| formula | symmetry | system | theory | remark | highest Γ-point phonon frequency [cm-1] | measured |
|---|---|---|---|---|---|---|
| YRu2P2 | I4/mmm | - | SG4 | without LO-TO splitting | 442 | - |
| hcp Ag | P63/mmc | +1.5% shear strain between [11-20] and [0001] | SCC-DFTB (tight binding) | without LO-TO splitting | 108 | - |
| SnGe | Imm2 | +3.38% shear strain between [010] and [100] | DFT-PBEsol | without LO-TO splitting | 245 | - |
| MnPd2 | C2/m | - | DFT-PBEsol | not the ground state; without LO-TO splitting | 229 | - |
| CdLaAg2 | R-3m | - | DFT-HSE06 | without LO-TO splitting | 138 | - |
| hexagonal tungsten disilicide | P6_422 | - | SevenNet-0 (machine-learned potential) | without LO-TO splitting | 314 | WSi2 (I4/mmm): highest zone-centre phonon 450 cm⁻¹ (film, Raman scattering) |
| RbLiHgF6 | P312 | - | DFT (LDA) | without LO-TO splitting | 459 | - |
| B1 zinc oxide | - | uniaxial strain ε = -1.5% along [111] | DFT-PBEsol | without LO-TO splitting | 243 | unstrained ZnO (P63mc): highest zone-centre phonon 551.7 cm⁻¹ (single crystal, 10 K, inelastic neutron scattering) |
| lanthanum silver oxysulfide | Cmme | constrained to the LaAuOS lattice | DFT-PBEsol | without LO-TO splitting | 453 | - |
| Na2SnTeO6 | R-3 | - | DFT-r2SCAN | without LO-TO splitting | 821 | - |
| BeCdGe2As4 | I-4 | - | DFT-PBEsol | without LO-TO splitting | 482 | - |
| rhombohedral nickel carbide | - | uniaxial strain ε = +1% along [11-20] | MACE-MPA-0 (machine-learned potential) | without LO-TO splitting | 613 | - |